{"compound": "Ge8S3Se2Te3", "space_group": "No. 12", "system": "P = 1.5 GPa", "method": "PBEsol", "volume per atom [Å3/atom]": 21.6}
{"compound": "Sn2GeSiO8", "space_group": "P3", "method": "SevenNet-l3i5 (machine-learned potential)", "volume per atom [Å3/atom]": 20.7}
{"compound": "Ba3HfZr2O9", "space_group": "No. 65", "system": "biaxial ε_∥ = +3%, (001) plane", "method": "LAK", "calculated electronic band gap [eV]": 3.71}
{"compound": "L12 ZrIr3", "space_group": "Pm-3m", "method": "MACE-MPA-0 (machine-learned potential)", "bulk modulus [GPa]": 273}
{"compound": "InScN2", "space_group": "No. 123", "method": "LDA", "remark": "without LO-TO splitting", "highest phonon wavenumber at q = 0 (without LO–TO splitting) [cm-1]": 527}
{"compound": "NiCoB2", "space_group": "No. 31", "method": "RPBE", "DOS near E_F (about ±0.2 eV) [states/eV per atom]": 0.450}
{"compound": "rock-salt CrN", "space_group": "No. 225", "method": "PET-OMat-S (machine-learned potential)", "remark": "not the ground state", "volume per atom [Å3/atom]": 8.8, "measured": "volume 8.92 Å³/atom (diffraction)"}
{"compound": "Ge13C3", "space_group": "No. 8", "method": "GFN1-xTB (tight binding)", "remark": "doubtful: it relaxed to a cell whose proportions differ from the given one's by over 8%", "Debye temperature (elastic) [K]": 313.6}
{"compound": "Ti3WGe8", "space_group": "No. 38", "method": "PBEsol", "volume per atom [Å3/atom]": 15.9}
{"compound": "GaAl3N4", "space_group": "No. 156", "system": "uniaxial ε_[0001] = +1.6%, ε_⊥ = 0", "method": "PET-MAD-S 1.6+D3(BJ) (machine-learned potential)", "lowest Γ-point phonon frequency excluding acoustic modes (imaginary reported as negative) [cm-1]": 134.7}
{"compound": "CdHgV2O7", "space_group": "C2", "method": "PBEsol", "calculated E_g (direct) [eV]": 2.344}
{"compound": "18R-ZnS", "space_group": "R3m", "system": "-1% uniaxial strain along [0001]", "method": "PBEsol", "calculated E_g (direct) [eV]": 2.119, "measured": "unstrained ZnS (cubic, F-43m): band gap 3.68 eV (298 K)"}
{"compound": "CdS", "space_group": "No. 194", "system": "biaxial ε_∥ = +1%, (11-20) plane", "method": "PBE", "E(ε) − E(0) [meV atom⁻¹]": 1.224, "avg. in-plane stress (+ = tension) [GPa]": 0.952}
{"compound": "InP", "system": "uniaxial ε_[110] = +1.5%, ε_⊥ = 0", "method": "GLLB-SC", "harmonic mean of the directional hole effective masses [mₑ]": 0.165, "measured": "unstrained InP (F-43m): hole mass 0.64 m_e"}
{"compound": "KCrAs2O7", "space_group": "C2", "method": "revTPSS", "magnetic moment [μB/atom]": 0.27}
{"compound": "Ta3NbO10", "space_group": "No. 25", "system": "[001] axis strained uniaxially by +3%", "method": "r2SCAN", "unit-cell parameter a [Å]": 3.814, "b [Å]": 7.235, "cell parameter along the c axis [Å]": 6.388, "crystal density [g/cc]": 7.497, "⟨d_NN⟩ [Å]": 1.926, "shortest bond length from Ta to its first coordination sphere [Å]": 1.914}
{"compound": "PbZnSSe", "space_group": "No. 156", "method": "LDA", "elastic tensor component C11 [GPa]": 55.84, "elastic tensor component C12 [GPa]": 65.83, "elastic tensor component C13 [GPa]": 6.87, "elastic tensor component C33 [GPa]": 19.19, "elastic tensor component C44 [GPa]": -15.18}
{"compound": "Mn3GeC2", "space_group": "No. 194", "method": "PBE", "magnetic moment [μB/atom]": 0.00}
{"compound": "InGaPSb", "space_group": "No. 25", "system": "biaxial ε_∥ = -0.8%, (001) plane", "method": "PBE", "largest Sb–ligand distance in the first coordination shell [Å]": 2.797, "ε_zz (z normal to the (001) plane) [%]": 0.733}
{"compound": "CdCl2", "space_group": "No. 166", "system": "same cell size and shape as CdBr2", "method": "PBE+D3(BJ)", "remark": "doubtful", "Poisson's ratio from the Hill-averaged bulk and shear moduli": 0.208}
{"compound": "CoNiAl2", "space_group": "No. 123", "system": "same cell size and shape as CoPtAl2", "method": "r2SCAN", "DOS near E_F (about ±0.2 eV) [states/eV per atom]": 0.386, "avg. Fermi velocity v_F [10⁵ m/s]": 5.893, "spin polarization near E_F [%]": -1.82, "largest atomic spin magnetic moment [Bohr magnetons]": 1.006}
{"compound": "PtNiSi", "space_group": "F-43m", "method": "PET-OMat-S (machine-learned potential)", "remark": "without LO-TO splitting", "highest phonon wavenumber at q = 0 (without LO–TO splitting) [cm-1]": 263}
{"compound": "orthorhombic BaF2", "space_group": "Pnma", "method": "PBE", "volume per atom [Å3/atom]": 18.6, "measured": "BaF2 (Fm-3m): volume 19.86 Å³/atom (diffraction)"}
{"compound": "MnFe2Ge", "space_group": "No. 166", "system": "biaxial ε_∥ = -3%, (0001) plane", "method": "SevenNet-0 (machine-learned potential)", "E(ε) − E(0) [meV atom⁻¹]": 26.99, "avg. in-plane stress (+ = tension) [GPa]": -12.92}
{"compound": "spinel MgGa2O4", "space_group": "Fd-3m", "system": "+4.5% biaxial strain in the (001) plane", "method": "revPBE", "E(ε) − E(0) [meV atom⁻¹]": 21.23, "avg. in-plane stress (+ = tension) [GPa]": 6.453}
{"compound": "TaGe2", "space_group": "No. 139", "system": "P = 3 GPa", "method": "PBEsol", "DOS near E_F (about ±0.2 eV) [states/eV per atom]": 0.268, "avg. Fermi velocity v_F [10⁵ m/s]": 7.961}
{"compound": "SnSiO4", "space_group": "Cmmm", "system": "+0.8% biaxial strain in the (001) plane", "method": "LDA", "remark": "without LO-TO splitting", "highest phonon wavenumber at q = 0 (without LO–TO splitting) [cm-1]": 829}
{"compound": "W3MoC4", "space_group": "No. 44", "system": "[100] axis strained uniaxially by +0.75%", "method": "PBEsol", "largest C–ligand distance in the first coordination shell [Å]": 2.194, "average transverse strain [%]": -0.164}
{"compound": "TaNbN2", "space_group": "No. 25", "method": "MACE-MPA-0 (machine-learned potential)", "remark": "without LO-TO splitting", "highest phonon wavenumber at q = 0 (without LO–TO splitting) [cm-1]": 582}
{"compound": "CoNi3Si8", "space_group": "No. 65", "method": "SCAN", "DOS near E_F (about ±0.4 eV) [states/eV per atom]": 0.186}
{"compound": "Ag2Cu2PF", "space_group": "No. 99", "system": "P = 10 GPa", "method": "LDA", "unit-cell parameter a [Å]": 3.696, "cell parameter along the c axis [Å]": 5.552, "crystal density [g/cc]": 8.600, "⟨d_NN⟩ [Å]": 2.267}
{"compound": "CdZnTe2", "space_group": "P3m1", "method": "PBEsol", "elastic tensor component C33 [GPa]": 87.30, "elastic tensor component C44 [GPa]": 14.05}